- trigonal BaRb2O2 [P-3m1], element: Ba: r2SCAN+rVV10, harmonic lowest zone-center optical phonon frequency (dispersion-corrected r2SCAN, negative if imaginary) 61 1/cm, max. phonon frequency at q = 0 (r2SCAN, without NAC) 356 1/cm, r2SCAN frequency of the softest cell-doubling mode (imaginary shown as negative) 23 1/cm, largest imaginary phonon frequency (r2SCAN, given as negative, 0 if none) 0 1/cm, maximum phonon energy ħω_max (r²SCAN) 369 1/cm, mean vibrational frequency from the r²SCAN functional 148 1/cm
- monoclinic sodium azanide [C2]: r2SCAN+D3 V/N 10 Å³ per atom; vs measured: NaNH2 (Fddd): volume 11.79 Å³/atom (diffraction)
- rhombohedral Cu3LiTe2 [R-3m]: DD-r2SCANH with spin-orbit coupling DD-r2SCANH minimum direct gap minus fundamental gap 0.03 eV
- rhombohedral NaGeBr3 [R3c]: r2SCAN+rVV10 theoretical Eg^dir 2.41 eV
- hexagonal B2As4O9 [P63], gap: G0W0: the Bethe-Salpeter equation (on r2SCAN's bands, from G0W0's gap) theoretical first bright exciton energy (based on the G0W0 gap) 5.05 eV
- Nb2VSnH [Ama2]: r2SCAN meta-GGA ρ 8.17 g/cm3, energy relative to competing phases 23 meV per atom, energy of cohesion 4.87 eV/atom, DOS(EF) 0.30 per eV per atom
- orthorhombic BiK [P212121]: HSE06 hybrid DFT theoretical Eg^dir 0.94 eV
- trigonal lanthanum oxytelluride [P-3m1]: r2SCAN+rVV10 net magnetic moment μ 0.0 Bohr magnetons per atom